Q: What does r²SCAN give for SrLuFe₄O₇ (Cc, no. 9)?
A: The net moment is 0.08 μB/atom.

Task: estimate the SevenNet-l3i5+D3(BJ) (machine-learned potential) result for Ga₄PN₃ (P-43m, no. 215).
Answer: lowest optical phonon at the zone centre (negative if imaginary) 139.1 cm⁻¹

Q: What does r²SCAN give for SrLa (Cmmm)?
A: The density of states within about 0.4 eV of the Fermi level is 1.547 states/eV per atom and the highest zone-centre vibration of the computed cell is 95.43 cm⁻¹.

Task: estimate the LDA result for InGa₃N₂Sb₂ (R3m, no. 160).
Answer: volume 19.9 Å³/atom

Q: What does PBEsol give for PtPdSi₂ (P2₁/m, no. 11) (under uniaxial strain of +2.4% in the [001] direction)?
A: The volume is 14.8 Å³/atom.

Task: estimate the PBE result for Ni2CN (P4/mmm) (on the lattice of V2CN).
Answer: net moment 0.00 μB/atom

Task: estimate the r2SCAN+D3(BJ) result for MgB₂Cl₈ (P-3m1, no. 164).
Answer: mean electron mass 0.68 m_e

Task: estimate the PET-MAD-S 1.6 (machine-learned potential) result for WO₃ (P4/nmm, no. 129) (-1.6% (001) biaxial strain).
Answer: volume 13.7 Å³/atom
Experimentally, unstrained WO3 (P4/nmm) has a volume of 13.83 Å³/atom (diffraction).

Task: estimate the PBE+U result for FeZr₂O₅ (Cmcm, no. 63).
Answer: lattice constant a 4.013 Å, lattice constant b 10.53 Å and lattice constant c 10.64 Å

Q: What does PBE give for ordered Sc₀.₅In₀.₅N (P4/mmm, no. 123) (remark: without LO-TO splitting)?
A: The top optical phonon is 494 cm-1.

Task: estimate the WC result for BaSrPb₂O₆ (Fm-3m, no. 225).
Answer: energy of formation -1.72 eV/atom

Task: estimate the PBEsol result for Cd5SSe2Te2 (Imm2).
Answer: volume 23.8 Å³/atom

Q: What does PBE give for Li₂TiMoO₆ (R-3, no. 148) (remark: doubtful: it includes the strain energy of another functional's geometry)?
A: The energy of formation is -2.30 eV/atom.

Task: estimate the PBE result for Sc2GeSiO7 (Cm) (at 4 GPa).
Answer: static permittivity 11.6

Q: What does WC give for RhFe (Cmmm, no. 65)?
A: The density of states within about 0.2 eV of the Fermi level is 1.333 states/eV per atom, the mean Fermi velocity is 3.603 10⁵ m/s, the spin polarisation near the Fermi level is -18.00 % and the largest spin moment on one atom is 2.718 μB.
Experimentally, RhFe (CsCl structure, Pm-3m) has an ordered moment of 3 μB (for Fe, neutron scattering).

Q: What does HSE06 give for a 2D form of In₂Te₃ (constrained to the Sb₂Te₃ lattice)?
A: The calculated smallest direct gap is 1.542 eV.